DFT results

bare W(110), reaction [C4H10O3P]H* + Hf(NEtMe)4 → [C4H10O3P]Hf(NEtMe)3* + HNEtMe (Hf(NEtMe)4 = tetrakis(ethylmethylamido)hafnium) at a full inhibitor layer of butylphosphonic acid (bound by BuPO3H2 → PC4H10O3* + ½ H2; 5.4 per nm²), 1.48 nm² cell, gas at 10 Pa by transition-state theory on optB88-vdW//r2SCAN+rVV10 (remark: not checked against measurements; from a constrained structure, not a true saddle; with estimated vibrations) -> Arrhenius activation energy of the reaction from the adsorbed state (250 °C) 5.90 eV, log10 of the rate constant of the reaction from the adsorbed state in s⁻¹ (250 °C) -47.4, log10 of the reaction probability per collision (250 °C) -59.4
amorphous multicomponent oxide with In, Ga and Zn cations in a mole ratio of 1:3:2, Ga atom (neighbours O at 1.83, 1.83, 1.83 and 1.89 Å; nearest metal Zn at 2.82 Å; 3.97 Å from the defect) at interstitial H (charge +1; as a hydroxyl; nearest metals Zn at 2.2 Å, Zn at 2.4 Å, Ga at 2.4 Å, Zn at 2.5 Å and Zn at 2.5 Å) by HSE06 ΔSCF on r2SCAN geometries (remark: not checked against measurements; a learned potential made the glass; without the cell's charged background, about 0.2 eV higher per unit of positive charge) -> core-level Ga 2p binding-energy shift (relative to its element's mean in the defect-free film) 0.12 eV
gas-phase reaction SnH3(OtBu) → SnH3(OH) + Me2C=CH2 by ωB97M(2)//PBE0-D3(BJ) (remark: not checked against measurements) -> reaction enthalpy at 298 K 62.0 kJ/mol
pristine Mo(110), O atom (bonded to C; one of 3 alike) of intact adsorbed Mo(CO)6, coverage = 0.89/nm2 by r2SCAN+rVV10 (remark: partly dissociated, with a bond stretched by over 18%) -> bond length O-C 1.14 Å, height above the adsorbate-free surface's top heavy atom 4.3 Å
HfMo2 in Fd-3m by LAK (remark: not checked against measurements) -> product ρλ of resistivity and mean free path (constant mean free path) 12.4 ×10⁻¹⁶ Ω m²
beta-Ga2O3 in C2/m, W on Ga's site, charge +3, on the Ga site with 6 O at 1.94 to 2.07 Å, atom: O with 1 W at 1.86 Å and 2 Ga at 1.94 to 2.19 Å, 1.9 Å from the defect by PBEsol ΔSCF on r2SCAN geometries (remark: such values missed their lab check) -> core-level O 1s binding-energy shift (relative to the same site in the perfect crystal) 2.07 eV, core-level O 1s binding-energy shift (relative to the mean over O's sites in the perfect crystal) 1.85 eV
OH-terminated a-SiO2, 4.1 OH/nm², etch step (*O)SiF3 + HF(g) → *OH + SiF4(g) (HF breaking the last Si-O back bond; once the site has reacted with 2 HF), starting geometry around one Si atom: Si-F bonds of 1.56, 1.57 and 1.57 Å, Si-O bond of 1.60 Å, in a cell of 1.45 nm² by ωB97M-V//r2SCAN+rVV10 (remark: not checked against measurements; a better way to the gas may need less; one patch of a glass that a learned potential made; one site of one small amorphous model; the surface is metastable, as it has a lower form) -> desorption energy of the gaseous product 0.38 eV
Al(EtCp)Cl adsorbed on Al-terminated RuAl(100) by RPBE//rev-vdW-DF2 (remark: the same calculation in rev-vdW-DF2 missed its lab check) -> formation energy (against Al(s), CH4(g), HCl(g) and H2(g)) 6.75 eV
isolated neutral Ne–Ti diatomic system, lowest electronic state found, head-on collision, vs. center-of-mass energy by scalar-relativistic PBE0 (remark: not checked against measurements) -> distance of closest approach (at 1000 eV) 0.3973 Å, distance of closest approach (at 3000 eV) 0.2441 Å
amorphous multicomponent oxide with In, Ga and Zn cations in a mole ratio of 1:4:1, O atom (bonded to 2 In and 2 Ga; 3.65 Å from the defect) at interstitial H (charge +1; as a hydroxyl; nearest metals In at 2.5 Å, In at 2.7 Å, Ga at 3.0 Å, In at 3.2 Å and In at 3.3 Å) by DFT (r2SCAN) (remark: such values missed their lab check; a learned potential made the glass) -> quadrupole coupling C_Q of ¹⁷O -2.44 MHz, field-gradient asymmetry η 0.53
4H-SiC, Ge at the Si position, 4H, Si h-site, charge state 0, isotropic average by HSE06 (partly with r2SCAN force constants) + T-matrix and Boltzmann transport (remark: the same calculation in r2SCAN missed its lab check) -> lattice thermal conductivity at 300 K (1e17 defects/cm³) 470 W/(m K), lattice thermal conductivity at 300 K (1e18 defects/cm³) 460 W/(m K), lattice thermal conductivity at 300 K (1e19 defects/cm³) 394 W/(m K), lattice thermal conductivity at 300 K (1e20 defects/cm³) 236 W/(m K), lattice thermal conductivity at 300 K (1e21 defects/cm³) 103 W/(m K)
monoclinic (P21/c) ZrO2 with Gd on 6.25% of the cation sites and compensating vacancies on 1.56% of the O sites, clamped to the polar phase's (001) plane at -2% biaxial strain, in its own lowest orientation, one quasi-random Zr30Gd2O63 cell by DFT (r2SCAN) (remark: not checked against measurements) -> mean static permittivity (at fixed strain) 18.9, static permittivity normal to the film (at fixed strain, with its long axis along the film's normal and its twofold axis in the film's plane) 16.4, mean optical permittivity 4.79, lowest principal static permittivity (at fixed strain) 16.1, middle principal static permittivity (at fixed strain) 19.8, highest principal static permittivity (at fixed strain) 20.8
gas-phase reaction Rh(CH2CHCHCH2)Cp → Rh(CH2CHCHCH)Cp + H by a collision-limit estimate on CCSD(T)//PBE0-D3(BJ) with Lindemann falloff (remark: not checked against measurements) -> log10 of an upper bound on the rate constant in s⁻¹ (300 °C, in 100 Pa of N2) -19.5
La3Ta2N6 in I4/mmm by DFT (r2SCAN) -> lattice constant a 4.069 Å, lattice constant c 20.191 Å [expt.: a = 4.067, c = 20.451 Å (293 K, diffraction)]
GaCl adsorbed on hydroxylated α-Al2O3(0001), with 15.3 bridging OH per nm², coverage 0.73 per nm², intact by r2SCAN+rVV10 (remark: partly dissociated, with a bond stretched by over 18%) -> deformation energy of the surface 0.83 eV, deformation energy of the adsorbate 0.59 eV, interaction energy of the deformed adsorbate and surface -2.58 eV, nonlocal dispersion term of the adsorption energy -0.26 eV, zero-point energy change on adsorption 0.02 eV, highest harmonic wavenumber of the adsorbate 180 cm-1
the gas-phase reaction SiCl3N(C(CH3)(NCH(CH3)2))(CH(CH3)2) → SiCl3N(C(CH3)(NCH(CH3)2))(CHCH3) + CH3 by a collision-limit estimate on PBE0-D3(BJ) with Lindemann falloff (remark: not checked against measurements) -> log10 of an upper bound on the rate constant in s⁻¹ (300 °C, in 100 Pa of N2) -7.9
aqueous conversion of [Fe(HP2O7)(OH)(H2O)3]⁻ (octahedral, sextet, ligand bound by 2 phosphoryl O, protonated at phosphoryl O) to [Fe(H2P2O7)(OH)2(H2O)2]⁻ (octahedral, sextet, ligand bound by 2 phosphoryl O, protonated at phosphoryl O ×2), balanced by liquid water; ligand, in any protonation state: pyrophosphate by PBE0-D3(BJ)/SMD//B3LYP-D4 with no outer waters (remark: not checked against measurements) -> standard Gibbs energy change at 25 °C 4.9 kJ/mol
gas-phase dissociation GeMeI2 → GeI2 + CH3 by PBE0-D3(BJ)//ωB97X-D3(BJ) (remark: not checked against measurements) -> bond dissociation energy at 0 K 1.46 eV
amorphous-phase In2O3, In atom (with a share of the trapped electrons; neighbours O at 2.08, 2.09, 2.27 and 2.31 Å; nearest metal In at 2.83 Å; 2.79 Å from the defect) at interstitial H (charge -1; as a hydroxyl; nearest metals In at 2.6 Å, In at 2.7 Å, In at 2.8 Å, In at 2.8 Å and In at 3.1 Å) by HSE06 ΔSCF on r2SCAN geometries (remark: not checked against measurements; a learned potential made the glass; it may ionize in a larger cell; metals trap two of the electrons, and in HSE06 such forms are almost never as stable as charge +1; includes a lasting rearrangement of the glass; without the cell's charged background, about 0.2 eV higher per unit of positive charge) -> core-level In 3d binding-energy shift (relative to its element's mean in the defect-free film) -0.31 eV
CH3CH2CH on Al-terminated Al3Ti(110) by rev-vdW-DF2 (remark: this method missed its lab check) -> formation energy (against CH4(g) and H2(g)) 2.10 eV
bare wurtzite ZnO(10-10), ordered monolayer of the phosphonic acid C8H19O3P (R-PO(OH)2 → RPO3H* + H*, R = octyl, H* on a surface anion) by rev-vdW-DF2 (remark: this kind of calculation missed its lab check; at one density or more, a proton has passed between the heads, so the equation gives their average form; at one density or more, protons moved, so the layer isn't quite the equation's product) -> packing density with the lowest energy per molecule (out of 2.39, 2.98 and 3.98) 2.98 molecules/nm²
monoclinic (P21/c) ZrO2 with Ge on 3.12% of the cation sites and uncompensated vacancies on 3.12% of the O sites, stress-free, one quasi-random Zr31GeO62 cell by DFT-PBEsol (remark: not checked against measurements) -> shortest edge of the pseudocubic cell 5.124 Å, middle edge of the pseudocubic cell 5.206 Å, longest edge of the pseudocubic cell 5.303 Å
near-interfacial V_O defect with one N atom added, a-HfO2 on a-InGaZn4O7, 6.7 Å from interface 1 on the amorphous InGaZn4O7 side by HISS (remark: one site in one model; includes a wider rearrangement of the stack; the same calculation in HSE06 missed its lab check) -> transition level above valence band of amorphous InGaZn4O7 (+3/+2) 1.73 eV, transition level above valence band of amorphous InGaZn4O7 (+2/+1) 2.18 eV, transition level above valence band of amorphous InGaZn4O7 (+2/0) 2.17 eV, transition level above valence band of amorphous InGaZn4O7 (+1/-1) 2.15 eV
gas-phase dissociative electron attachment e⁻ + Si(CH2tBu)(OMe)3 → Si(OMe)3 + CH2tBu⁻ by PBE0-D3(BJ)//ωB97X-D3(BJ) (remark: not checked against measurements) -> thermochemical threshold energy at 0 K 3.88 eV
bare Ru(0001) surface, reaction C3H8ClSi* + H2O → SiMe3Cl + OH* at a full inhibitor layer of chlorotrimethylsilane (bound by SiMe3Cl → SiC3H8Cl* + ½ H2; 1.9 per nm²), 1.57 nm² periodic slab model by optB88-vdW//r2SCAN+rVV10 (remark: r2SCAN+rVV10 missed its lab check on layers' densities and losses; a barrierless path may exist; some of the layer's molecules broke further as it was packed; the reference surface relaxed to a lower form; the surface rearranged as it relaxed) -> transition-state energy (relative to the separated reactants) 0.68 eV
the reaction CNH* → NH* + C* on Si-terminated TiSi(210) (axes b < c < a) by harmonic transition-state theory on r2SCAN+rVV10//rev-vdW-DF2 (remark: the same calculation in rev-vdW-DF2 missed its lab check on barriers; the surface itself rearranges) -> log10 of the backward rate constant in s⁻¹ (300 °C, per site at unit coverages) -2.5
pyrite-type RhSe2 in Pa-3, r2SCAN structure by HSE06 + Boltzmann transport with a constant relaxation time (remark: the same calculation in r2SCAN missed its lab check on Hall coefficients for a constant mean free path) -> ordinary weak-field Hall coefficient at 295 K (negative if electron-like) -2.73 ×10⁻¹⁰ m³/C
Heusler LiAg2In in Fm-3m, r2SCAN structure by r2SCAN + Boltzmann transport with a constant relaxation time (remark: this method missed its lab check on Hall coefficients for a constant mean free path) -> ordinary weak-field Hall coefficient at 295 K (negative if electron-like) 0.654 ×10⁻¹⁰ m³/C
single Ag atom on freestanding monolayer h-BN with one B vacancy by r2SCAN+rVV10 (remark: this method missed its lab check) -> binding energy (at its deepest site, against the free atom, positive if bound) 3.80 eV, energy relative to the free atom (at the transition state for passing through) -2.50 eV, energy relative to bulk Ag (at its deepest site) -0.63 eV, energy relative to bulk Ag (at the transition state for passing through) 0.66 eV, energy relative to an adatom on the pristine sheet (at its deepest site) -3.50 eV, energy relative to an adatom on the pristine sheet (at the transition state for passing through) -2.21 eV
gas-phase abstraction Ru(C2H5)Cp(CO)2 + H → Ru(C2H4)Cp(CO)2 + H2 by transition-state theory with Eckart tunneling on r2SCAN-D4//ωB97X-D3(BJ) (remark: not checked against measurements) -> log10 of the rate constant in cm³ molecule⁻¹ s⁻¹ (100 °C, high-pressure limit) -9.9, log10 of the rate constant in cm³ molecule⁻¹ s⁻¹ (200 °C, high-pressure limit) -10.1, log10 of the rate constant in cm³ molecule⁻¹ s⁻¹ (300 °C, high-pressure limit) -10.1, log10 of the rate constant in cm³ molecule⁻¹ s⁻¹ (400 °C, high-pressure limit) -10.2
Ir(111) slab with a p(2×2) array of O adatoms in threefold fcc positions (¼ monolayer), Cl atom (in Cl5W; bonded to W; Cl-W 2.32 Å) of reacted WCl6 (split into Cl5W (on Ir and O) and Cl (on Ir)), coverage = 0.98/nm2 by PBEsol ΔSCF on r2SCAN+rVV10 geometries (remark: not checked against measurements; other products may be lower) -> core-level Cl 2p3/2 binding-energy shift (relative to Cl bonded to W in gaseous WCl6, after adding the adsorbate-free surface's work function) -2.13 eV
unsupported (110) thin film of fluorite-structured CeO2 (Fm-3m) with 8 cation layers, surface loading of 6 H2O for every 42 Å² of each face by one-shot HSE06 on r2SCAN+rVV10 orbitals and geometries (remark: not checked against measurements; some molecules are loosely bound and turn easily; sensitive to the arrangement of H) -> change in ionisation energy from the bare film (from the bulk band edge, mean of both faces) 1.53 eV